compound	symmetry	case	method	remark	result	measured
Cs2Cu2Cl3Br3	Cm	+1.6% uniaxial strain along [010]	LDA	-	net spin moment 0.00 Bohr magnetons per atom	-
orthorhombic SnB₂CGe	Ima2	at 9 GPa	PBEsol	-	mass density 5.813 g/cm³; average nearest-neighbor distance ⟨dNN⟩ 1.808 Å; ⟨dNN⟩ (Sn site, 14-fold coordination) 2.870 Å	-
monoclinic InGaAlN₃	Cm	-	PET-MAD-S 1.6 (machine-learned potential)	-	E_form -0.78 eV per atom	-
Ba	P63/mmc	-	PBE	-	density of states within about 0.2 eV of the Fermi energy 1.417 states/eV per atom	-
Ta3TiVC5	I4mm	-	MACE-MPA-0 (machine-learned potential)	without LO-TO splitting	ω_max(Γ) 694 1/cm	-
Sc2AlBi3	P-6m2	-	PET-OMat-S (machine-learned potential)	doubtful: it relaxed to a cell whose proportions differ from the given one's by over 8%	V/N 28.3 Å^3/atom	-
rhombohedral ordered Sn₀.₂₅Si₀.₂₅Ge₀.₅	R3m	-	PBE	doubtful	density of states within about 0.2 eV of the Fermi energy 0.057 states/eV per atom	-
PdPtSbBi	P3m1	-	MS2	-	computed energy gap 0.00 eV	-
orthorhombic Co₂CrO₅	Cmcm	-	r2SCAN	-	maximum site-projected spin moment 2.440 μB	-
ilmenite-type MnSnO₃	-	at 6 GPa	SevenNet-0 (machine-learned potential)	-	V/N 12.1 Å^3/atom	MnSnO3 (R-3) at ambient pressure: volume 12.02 Å³/atom (diffraction)
rhombohedral SrCaPt₃O₈	R3m	-	HSE06@PBE	-	computed energy gap 2.57 eV	-
ZrMoCoSi2	I-4m2	+0.5% biaxial strain in the (001) plane	PBEsol	-	V/N 14.9 Å^3/atom	-
ZrSiO4	Cmmm	at 6 GPa	r2SCAN	-	V/N 10.1 Å^3/atom	ZrSiO4 (I41/amd) at ambient pressure: volume 10.94 Å³/atom (diffraction)
CoNi3Si8	Pmmm	+2% biaxial strain in the (001) plane, other dimensions held	PET-MAD-S 1.6 (machine-learned potential)	without LO-TO splitting	ω_max(Γ) 387 1/cm	-
Ca3NAs	Pnma	-	PBE0@PBE	-	computed energy gap 2.57 eV	-
tetragonal Mn₃FeF₈	P4̄	-	PBE+U	-	V/N 12.1 Å^3/atom	-